cadmoselite (CdSe), under 4 GPa
functional: DFT-PBEsol
single-crystal elastic constant C33: 99.08 GPa
single-crystal elastic constant C44: 10.28 GPa
Poisson's ratio (Hill): 0.422
longitudinal wave velocity of the polycrystalline aggregate: 3.783 km/s
polycrystalline transverse sound velocity: 1.389 km/s
Debye temperature ΘD from the average sound velocity: 157.6 K
measured: CdSe (P63mc) at ambient pressure: C33 84.3 GPa, C44 13.15 GPa (single crystal, 300 K), Poisson's ratio 0.37, longitudinal speed of sound 3.63 km/s, transverse speed of sound 1.622 km/s (polycrystal, 295 K, ultrasonic pulse-echo), Debye temperature 180 K

Al2BaCd2 (I4/mmm, #139)
functional: DFT-PBEsol
single-crystal elastic constant C33: 75.46 GPa
single-crystal elastic constant C44: 23.96 GPa
orientationally averaged unscreened plasma frequency: 5.354 eV
bare in-plane plasma frequency ωp,ab: 5.747 eV
Drude plasma frequency for light polarized along c: 4.465 eV
mean ρ0 × λ over crystal directions: 14.16 10⁻¹⁶ Ω m²

Ni2RuY3 (P4/mmm, #123)
functional: DFT-PBEsol
single-crystal elastic constant C33: 161.2 GPa
single-crystal elastic constant C44: 38.09 GPa
orientationally averaged unscreened plasma frequency: 4.481 eV
bare in-plane plasma frequency ωp,ab: 4.000 eV
Drude plasma frequency for light polarized along c: 5.314 eV
mean ρ0 × λ over crystal directions: 13.28 10⁻¹⁶ Ω m²

AlCuLaSi2 (I-4m2, #119)
functional: DFT-PBEsol
single-crystal elastic constant C33: 144.6 GPa
single-crystal elastic constant C44: 38.86 GPa
orientationally averaged unscreened plasma frequency: 4.826 eV
bare in-plane plasma frequency ωp,ab: 3.888 eV
Drude plasma frequency for light polarized along c: 6.295 eV
mean ρ0 × λ over crystal directions: 13.65 10⁻¹⁶ Ω m²

Mg2GeSiP4 (I-4)
functional: DFT-PBEsol
single-crystal elastic constant C33: 77.94 GPa
single-crystal elastic constant C44: 46.87 GPa
Γ-point frequency of the computational cell's topmost phonon branch: 468.6 cm-1
Poisson's ratio (Hill): 0.311
longitudinal wave velocity of the polycrystalline aggregate: 6.517 km/s
polycrystalline transverse sound velocity: 3.411 km/s

AlKSe2 (I4/mcm, #140)
functional: DFT-PBEsol
single-crystal elastic constant C33: 90.91 GPa
single-crystal elastic constant C44: 15.16 GPa
Poisson's ratio (Hill): 0.237
longitudinal wave velocity of the polycrystalline aggregate: 3.681 km/s
polycrystalline transverse sound velocity: 2.162 km/s
Debye temperature ΘD from the average sound velocity: 242.7 K

AsNiTa (P6_3/mmc, #194)
functional: DFT-PBEsol
single-crystal elastic constant C33: 245.5 GPa
single-crystal elastic constant C44: 89.38 GPa
Poisson's ratio (Hill): 0.340
longitudinal wave velocity of the polycrystalline aggregate: 5.034 km/s
polycrystalline transverse sound velocity: 2.478 km/s
Debye temperature ΘD from the average sound velocity: 341.6 K

BaO6SrTa2 (P4/mmm, #123)
functional: vdW-DF2
single-crystal elastic constant C33: 315.9 GPa
single-crystal elastic constant C44: 63.62 GPa
Poisson's ratio (Hill): 0.289
longitudinal wave velocity of the polycrystalline aggregate: 5.897 km/s
polycrystalline transverse sound velocity: 3.211 km/s
Debye temperature ΘD from the average sound velocity: 438.2 K

Ag2Al3Y (P6/mmm, #191)
functional: DFT-HSE06
single-crystal elastic constant C33: 192.4 GPa
single-crystal elastic constant C44: 61.21 GPa
Poisson's ratio (Hill): 0.229
longitudinal wave velocity of the polycrystalline aggregate: 5.525 km/s
polycrystalline transverse sound velocity: 3.274 km/s
Debye temperature ΘD from the average sound velocity: 406.0 K

SbScSe (P4/nmm, #129)
functional: DFT-HSE06
single-crystal elastic constant C33: 118.5 GPa
single-crystal elastic constant C44: 26.92 GPa
Poisson's ratio (Hill): 0.202
longitudinal wave velocity of the polycrystalline aggregate: 4.620 km/s
polycrystalline transverse sound velocity: 2.824 km/s
Debye temperature ΘD from the average sound velocity: 322.0 K

LuSSb (I4/mmm, #139)
functional: DFT-r2SCAN
single-crystal elastic constant C33: 171.8 GPa
single-crystal elastic constant C44: 30.46 GPa
Poisson's ratio (Hill): 0.296
longitudinal wave velocity of the polycrystalline aggregate: 4.085 km/s
polycrystalline transverse sound velocity: 2.198 km/s
Debye temperature ΘD from the average sound velocity: 256.7 K

KLiTe2Zn (I-4m2, #119)
functional: DFT-PBEsol
single-crystal elastic constant C33: 39.43 GPa
single-crystal elastic constant C44: 6.64 GPa
Poisson's ratio (Hill): 0.295
longitudinal wave velocity of the polycrystalline aggregate: 2.953 km/s
polycrystalline transverse sound velocity: 1.593 km/s
Debye temperature ΘD from the average sound velocity: 175.1 K

AgCLu2Ru (P4/mmm, #123)
functional: vdW-DF2
single-crystal elastic constant C33: 322.2 GPa
single-crystal elastic constant C44: 32.97 GPa
Poisson's ratio (Hill): 0.292
longitudinal wave velocity of the polycrystalline aggregate: 4.209 km/s
polycrystalline transverse sound velocity: 2.280 km/s
Debye temperature ΘD from the average sound velocity: 281.7 K

CaI6RbSb (P312, #149)
functional: DFT-PBEsol
single-crystal elastic constant C33: 6.26 GPa
single-crystal elastic constant C44: 4.07 GPa
Poisson's ratio (Hill): 0.334
longitudinal wave velocity of the polycrystalline aggregate: 1.771 km/s
polycrystalline transverse sound velocity: 0.884 km/s
Debye temperature ΘD from the average sound velocity: 81.97 K

Cd3HgZn2Se6 (P3m1)
functional: DFT-PBEsol
single-crystal elastic constant C33: 95.39 GPa
single-crystal elastic constant C44: 15.53 GPa
Poisson's ratio (Hill): 0.352
longitudinal wave velocity of the polycrystalline aggregate: 3.606 km/s
polycrystalline transverse sound velocity: 1.721 km/s
Debye temperature ΘD from the average sound velocity: 193.9 K

Se5Sn4 (I4/m, #87)
functional: DFT-r2SCAN
single-crystal elastic constant C33: 87.86 GPa
single-crystal elastic constant C44: 13.60 GPa
Poisson's ratio (Hill): 0.315
longitudinal wave velocity of the polycrystalline aggregate: 3.453 km/s
polycrystalline transverse sound velocity: 1.796 km/s
Debye temperature ΘD from the average sound velocity: 198.1 K

Al4NP2Sb (P3m1)
functional: DFT-PBEsol
single-crystal elastic constant C33: 165.7 GPa
single-crystal elastic constant C44: 28.43 GPa
Poisson's ratio (Hill): 0.383
Vickers hardness (empirical model): 3.104 GPa
longitudinal wave velocity of the polycrystalline aggregate: 5.775 km/s
polycrystalline transverse sound velocity: 2.517 km/s

Cu2TeI6 (R-3)
functional: rVV10
single-crystal elastic constant C33: 24.28 GPa
single-crystal elastic constant C44: 5.52 GPa
Poisson's ratio (Hill): 0.312

AsBiSe3 (R3m, #160)
functional: rVV10
single-crystal elastic constant C33: 48.28 GPa
single-crystal elastic constant C44: 25.38 GPa
Poisson's ratio (Hill): 0.262

ordered GaP0.4As0.6 (I-4m2, #119)
functional: DFT-r2SCAN
single-crystal elastic constant C33: 128.8 GPa
single-crystal elastic constant C44: 62.95 GPa
Poisson's ratio (Hill): 0.233
Vickers hardness (empirical model): 7.753 GPa
longitudinal wave velocity of the polycrystalline aggregate: 5.507 km/s
polycrystalline transverse sound velocity: 3.250 km/s

Nb3PtRh2 (P4/mmm, #123)
functional: DFT-PBEsol
single-crystal elastic constant C33: 417.5 GPa
single-crystal elastic constant C44: 127.1 GPa
orientationally averaged unscreened plasma frequency: 6.696 eV
bare in-plane plasma frequency ωp,ab: 6.977 eV
mean ρ0 × λ over crystal directions: 6.546 10⁻¹⁶ Ω m²
in-plane ρ0 × λ (⊥ c): 6.112 10⁻¹⁶ Ω m²

Ag3Bi2K3 (R-3m, #166)
functional: DFT-PBEsol
single-crystal elastic constant C33: 37.55 GPa
single-crystal elastic constant C44: 10.97 GPa
Poisson's ratio (Hill): 0.279
longitudinal wave velocity of the polycrystalline aggregate: 2.449 km/s
polycrystalline transverse sound velocity: 1.357 km/s
Debye temperature ΘD from the average sound velocity: 143.5 K

CaO6PbW (P312, #149)
functional: DFT-PBEsol
single-crystal elastic constant C33: 90.27 GPa
single-crystal elastic constant C44: 32.83 GPa
Poisson's ratio (Hill): 0.331
longitudinal wave velocity of the polycrystalline aggregate: 4.432 km/s
polycrystalline transverse sound velocity: 2.230 km/s
Debye temperature ΘD from the average sound velocity: 309.6 K

PdAuIn4 (P4/mmm)
functional: DFT-HSE06
single-crystal elastic constant C33: 112.7 GPa
single-crystal elastic constant C44: 37.20 GPa
Poisson's ratio (Hill): 0.313
longitudinal wave velocity of the polycrystalline aggregate: 3.632 km/s
polycrystalline transverse sound velocity: 1.894 km/s
Debye temperature ΘD from the average sound velocity: 222.7 K